Simulation summary

formula & symmetry & system & measured & theory & remark & result \\
\hline
hexagonal RbSc2TlSe4 & P-6m2 & - & - & DFT-PBEsol & - & volume per atom 25.8 A^3/atom \\
orthorhombic TiZr2C2 & Immm & +2% biaxial strain parallel to (001) & - & DFT (LDA) & - & theoretical energy gap 0.00 eV \\
C7Br5N & Pc & - & - & r²SCAN+rVV10 & - & electron effective mass 1.61 m₀ \\
orthorhombic SiCP2 & Pmn21 & - & - & r²SCAN+D3(BJ) & - & theoretical energy gap 0.00 eV \\
orthorhombic NaCuIn2Se4 & Ama2 & - & - & DFT (r2SCAN) & - & density 4.765 g cm⁻³; mean NN distance 2.493 Å; unit-cell parameter a 8.242 Å; cell parameter along the b axis 9.798 Å; lattice constant c 10.91 Å \\
hexagonal ScAlO3 (scandium orthoaluminate) & P63/mmc & - & - & WC & - & theoretical energy gap 2.78 eV \\
B1 indium mononitride & - & - & InN (F-43m): highest zone-centre phonon 457 cm⁻¹ (film, Raman scattering) & SevenNet-0 (machine-learned potential) & without LO-TO splitting & ω_max(Γ) 267 cm-1 \\
BaSrCa2As2O & I4mm & - & - & MACE-MPA-0+D3(BJ) (machine-learned potential) & - & G_VRH 33.39 GPa; modulus of elasticity (Hill average) 82.26 GPa; single-crystal elastic constant C11 102.3 GPa; single-crystal elastic constant C12 34.45 GPa; single-crystal elastic constant C13 23.89 GPa; single-crystal elastic constant C33 93.00 GPa \\
orthorhombic Re3MoO12 & Pmmm & - & - & WC & - & theoretical energy gap 0.00 eV \\
rhombohedral CaCrBr6 & R-3 & - & - & BEEF-vdW & - & ΔEf -1.26 eV atom⁻¹ \\
CoCuAgAl3 & I4/mmm & - & - & hybrid DFT (HSE06) & doubtful: it includes the strain energy of another functional's geometry & ΔEf -0.18 eV atom⁻¹ \\
orthorhombic WAlO4 & Pmmm & - & - & DFT (r2SCAN) & - & DOS within ~0.4 eV of EF 0.192 states/eV per atom \\
tetragonal Ba7Bi3O2 & I4/mmm & - & - & rMS-RPBEl & doubtful: it includes the strain energy of another functional's geometry & ΔEf -1.45 eV atom⁻¹ \\
tetragonal LuAgS2 & I41md & 3 GPa & - & BLYP+D3 & doubtful & volume per atom 20.1 A^3/atom \\
rhombohedral MnCr2GeS6 & R3 & ordering with R3 symmetry, 100% of pairs unlike & - & DFT-PBEsol & - & magnetization M 0.70 μB per atom \\
Rh & Fm-3m & - & volume 13.75 Å³/atom (diffraction) & AM05 & - & volume per atom 13.5 A^3/atom \\
Tl3PoF & Pm-3m & - & - & DFT-PBEsol & - & G_VRH 13.65 GPa; modulus of elasticity (Hill average) 36.01 GPa; single-crystal elastic constant C11 63.43 GPa; single-crystal elastic constant C12 18.07 GPa; single-crystal elastic constant C44 9.59 GPa; Poisson's ratio (Voigt–Reuss–Hill average) 0.319 \\
monoclinic BaSiS3 & C2/m & - & - & PBEsol+D3(BJ) & - & electron effective mass 0.72 m₀ \\
Cs4CrGeBr12 & R-3m & +3% uniaxial strain along [0001] & - & DFT (LDA) & - & magnetization M 0.12 μB per atom \\
CdZn3O4 & P-4m2 & - & CdZn3O4 (alloy, P63mc): band gap 2.46 eV (film, near-band-edge luminescence) & PBE0 & - & theoretical smallest direct gap 2.490 eV; 50th-percentile optical transition energy 9.520 eV \\
monoclinic GaBr2 (digallium tetrabromide) & Cm & - & - & r²SCAN+rVV10 & - & volume per atom 32.4 A^3/atom \\
TbInS2 & R-3m & - & - & WC & - & magnetization M 1.49 μB per atom \\
tetragonal LiLa2CuO2S2 & P-4m2 & - & - & DFT-PBEsol & - & bulk modulus B 84 GPa \\
monoclinic LaInTeSe & Pm & lattice fixed to that of LaAlTeSe & - & hybrid DFT (HSE06) & doubtful: a control may not isolate what it is meant to, or may not be quite as described & theoretical energy gap 0.50 eV \\